Computed values

Task: estimate the DFT-PBEsol result for Fe3Rh4Si [I4/mmm] (remark: doubtful: it relaxed to a cell whose proportions differ from the given one's by over 8%).
Answer: mean atomic volume 13 Å^3/atom

Task: estimate the DFT-PBEsol result for CoPd2Zn [P4mm] (under biaxial strain of -0.75% in the (001) plane).
Answer: mean atomic volume 13 Å^3/atom

Task: estimate the MACE-MPA-0 (machine-learned potential) result for TiPdGe [Pnma] (+1% uniaxial strain along [001]).
Answer: mean atomic volume 16 Å^3/atom
In the lab, unstrained TiPdGe (P-62m) shows a volume of 15.52 Å³/atom (293 K, diffraction).

Task: estimate the MACE-MPA-0 (machine-learned potential) result for CaLaSn4 [F-43m].
Answer: mean atomic volume 29 Å^3/atom

Q: What does DFT-PBEsol give for V6MoFe [P4/mmm]?
A: The mean atomic volume is 13 Å^3/atom.

Task: estimate the DFT-PBEsol result for Si5Sn [C222].
Answer: mean atomic volume 22 Å^3/atom

Task: estimate the SevenNet-0 (machine-learned potential) result for HfZr2Ti2O10 [R3m] (at 10 GPa).
Answer: mean atomic volume 10 Å^3/atom

Q: What does MS-PBEl give for N4NaU [R-3m]?
A: The mean atomic volume is 13 Å^3/atom.

Q: What does vdW-DF3-opt1 give for Kr (krypton) [Im-3m]?
A: The mean atomic volume is 43 Å^3/atom.

Q: What does DFT-PBEsol give for CsLa2O4Rb [P-6m2] (-2% [1-100] uniaxial strain)?
A: The mean atomic volume is 20 Å^3/atom.

Task: estimate the DFT-PBEsol result for InBi (indium monobismuthide) [P-6m2] (-1% [0001] uniaxial strain).
Answer: mean atomic volume 29 Å^3/atom
Measurements on unstrained InBi (P4/nmm) find a volume of 29.88 Å³/atom (diffraction).

Q: What does DFT-PBEsol give for C2Hf3S2Zr [P-6m2] (ordered, space group P-6m2, 15% unlike pairs)?
A: The mean atomic volume is 15 Å^3/atom.

Q: What does DFT (r2SCAN) give for Sr3MgO4 [Pm-3m]?
A: The mean atomic volume is 16 Å^3/atom.

Q: What does r2SCAN+D3(BJ) give for HgGaBr4 [P-1] (+3% biaxial strain in the (001) plane)?
A: The mean atomic volume is 33 Å^3/atom.

Task: estimate the DFT-PBEsol result for LaYTi2O6 [P4/mmm].
Answer: mean atomic volume 12 Å^3/atom

Task: estimate the DFT (LDA) result for Ti2Mo3 [R-3m].
Answer: mean atomic volume 15 Å^3/atom

Task: estimate the DFT (r2SCAN) result for CrO6Pb2W [Fm-3m] (-0.8% [110] uniaxial strain).
Answer: mean atomic volume 12 Å^3/atom

Q: What does bond-order (force field) give for 2H-gallium monoarsenide (under biaxial strain of -3% in the (11-20) plane)?
A: The mean atomic volume is 22 Å^3/atom.
In experiments on unstrained GaAs (F-43m), the volume is 22.59 Å³/atom (diffraction).

Q: What does hybrid DFT (HSE06) give for HgPbZn2S3Se [Cm]?
A: The mean atomic volume is 27 Å^3/atom.

Task: estimate the DFT-PBEsol result for FeNi [Pm-3m].
Answer: mean atomic volume 11 Å^3/atom
Measurements on FeNi (P4/mmm) find a volume of 11.49 Å³/atom (diffraction).

Task: estimate the PET-OMAD-S+D3(BJ) (machine-learned potential) result for bcc sulfur(VI) fluoride [Im-3m] (under 4 GPa pressure).
Answer: mean atomic volume 12 Å^3/atom
As measured, SF6 (C2/m) at ambient pressure has a volume of 12.64 Å³/atom (diffraction).

Q: What does optB88-vdW give for InMgNiPt [F-43m]?
A: The mean atomic volume is 16 Å^3/atom.

Task: estimate the DFT (r2SCAN) result for wurtzite-stannite copper cadmium germanium sulfide [Pmn2_1] (under biaxial strain of +1% in the (010) plane).
Answer: mean atomic volume 20 Å^3/atom
Experimentally, unstrained Cu2CdGeS4 (Pmn21) has a volume of 19.85 Å³/atom (diffraction).

Q: What does PET-OMAD-S (machine-learned potential) give for Al2CuNiRu2 [P4mm] (under 5 GPa pressure)?
A: The mean atomic volume is 12 Å^3/atom.